First-principles data

| compound | space group | functional | remark | result | experiment |
|---|---|---|---|---|---|
| cubic Y₂Mn₂O₇ | Fd3̄m | DFT-HSE06 | - | calculated least direct gap 2.76 eV; calculated band gap with spin-orbit coupling 2.76 eV | - |
| monoclinic Sn₂OF₅ | C2/m | DFT-HSE06 | - | calculated least direct gap 4.17 eV; calculated band gap with spin-orbit coupling 3.54 eV; density 4.94 g/cm³; energy above competing phases -16 meV/atom | - |
| chalcopyrite LiInS₂ | - | DFT-HSE06 | - | calculated least direct gap 3.31 eV | LiInS2 (Pna21): band gap 3.56 eV (295 K, optical transmittance) |
| rhombohedral Ba₃Bi₂O₈ | R3̄m | DFT-HSE06 | - | calculated least direct gap 2.93 eV; calculated band gap with spin-orbit coupling 2.94 eV | - |
| triclinic NbSbO₄ | P1̄ | DFT-HSE06 | - | calculated least direct gap 3.47 eV; calculated band gap with spin-orbit coupling 3.45 eV | NbSbO4 (Pna21): band gap 3.1 eV (powder) |
| monoclinic GaAl₃N₄ | Pm | DFT-HSE06 | - | calculated least direct gap 4.95 eV; calculated band gap with spin-orbit coupling 4.95 eV; density 4.04 g/cm³; energy above competing phases 4 meV/atom | GaAl3N4 (alloy, P63mc): band gap 5.2 eV (film, doped, 295 K, photoluminescence) |
| rhombohedral Sr₃GdRhO₆ | R3̄c | DFT-HSE06 | - | calculated least direct gap 4.03 eV | - |
| CdZn4Te4Se | Imm2 | DFT-HSE06 | - | calculated least direct gap 2.03 eV | - |
| tetragonal Zn₂GaPN₄ | I4̄ | DFT-HSE06 | - | calculated least direct gap 4.46 eV | - |
| R-phase BiFeO₃ | - | r2SCAN+U | - | calculated least direct gap 2.70 eV; calculated band gap with spin-orbit coupling 2.50 eV | - |
| tetragonal Cs₂Hg₆S₇ | P4₂nm | DFT-HSE06 | - | calculated least direct gap 1.53 eV | band gap 1.61 eV |
| B2 MgO | - | DFT-HSE06 | - | calculated least direct gap 5.43 eV | MgO (magnesia, Fm-3m): band gap 7.8 eV |
| Cu2InGaTe4 | I-4 | DFT-HSE06 | - | calculated least direct gap 1.21 eV; calculated band gap with spin-orbit coupling 0.96 eV | Cu2InGaTe4 (alloy, I-42d): band gap 1.27 eV (film, optical absorption) |
| paraelectric LiNbO₃ | R3̄c | DFT-HSE06 | - | calculated least direct gap 4.07 eV | LiNbO3 (R3c): smallest direct gap 3.9 eV (single crystal, 298 K, direct transition) |
| orthorhombic InGaN₂ | Pmc2₁ | DFT-HSE06 | - | calculated least direct gap 1.59 eV | In0.5Ga0.5N (alloy, wurtzite, P63mc): band gap 1.75 eV (film, 295 K, optical absorption) |
| rhombohedral As₂Te₂Se | R3̄m | DFT-HSE06 | - | calculated least direct gap 0.90 eV; calculated band gap with spin-orbit coupling 0.63 eV | As2Te2Se (amorphous): optical gap 1.2 eV (absorption gap extrapolated to 0 K) |
| MgGa(HPO4)(PO4)·2H2O | P21 | DFT-HSE06 | - | calculated least direct gap 6.65 eV | - |
| monoclinic Ba₂TmCl₇ | P2₁/c | DFT-HSE06 | 4f levels left out | calculated least direct gap 6.42 eV | - |
| tetragonal Li₂CaGeO₄ | I4̄2m | DFT-HSE06 | - | calculated least direct gap 6.29 eV; calculated band gap with spin-orbit coupling 6.22 eV | - |
| monoclinic Zr₂Se₃S₃ | Pm | DFT-HSE06 | - | calculated least direct gap 1.58 eV | - |
| trigonal RbK₃(TeO₃)₂ | P3̄ | DFT-HSE06 | - | calculated least direct gap 4.93 eV; calculated band gap with spin-orbit coupling 4.73 eV | - |
| trigonal Sn₂As₂Te₅ | P3̄m1 | DFT-HSE06 | - | calculated least direct gap 0.30 eV; calculated band gap with spin-orbit coupling 0.11 eV | - |
| cubic Gd₃YO₆ | Ia3̄ | DFT-HSE06 | - | calculated least direct gap 5.32 eV | - |
| Mg2CdSe3 | C2/m | DFT-HSE06 | - | calculated least direct gap 1.67 eV; calculated band gap with spin-orbit coupling 1.66 eV | - |
| orthorhombic SrThO₃ | Pnma | DFT-HSE06 | - | calculated least direct gap 5.49 eV | - |
| ZrGeTe4 | Cmc21 | DFT-HSE06 | - | calculated least direct gap 0.77 eV | - |
| tetragonal Ba₃Hf₂O₇ | I4/mmm | DFT-HSE06 | - | calculated least direct gap 5.28 eV; calculated band gap with spin-orbit coupling 5.16 eV; density 7.72 g/cm³; energy above competing phases -1 meV/atom | - |
| tetragonal Al₂GeTe | I4̄2d | DFT-HSE06 | - | calculated least direct gap 1.61 eV | - |
| triclinic Rb₂MgMoO₂(PO₄)₂ | P1 | DFT-HSE06 | - | calculated least direct gap 3.75 eV | - |
| rhombohedral ZnTiN₂ | R3̄m | DFT-HSE06 | - | calculated least direct gap 2.30 eV | - |
| orthorhombic BaB₂Se₆ | Cmce | DFT-HSE06 | - | calculated least direct gap 2.63 eV | - |
| tetragonal Hg₅Ga₂Se₈ | I4̄m2 | DFT-HSE06 | - | calculated least direct gap 0.93 eV; calculated band gap with spin-orbit coupling 0.80 eV | - |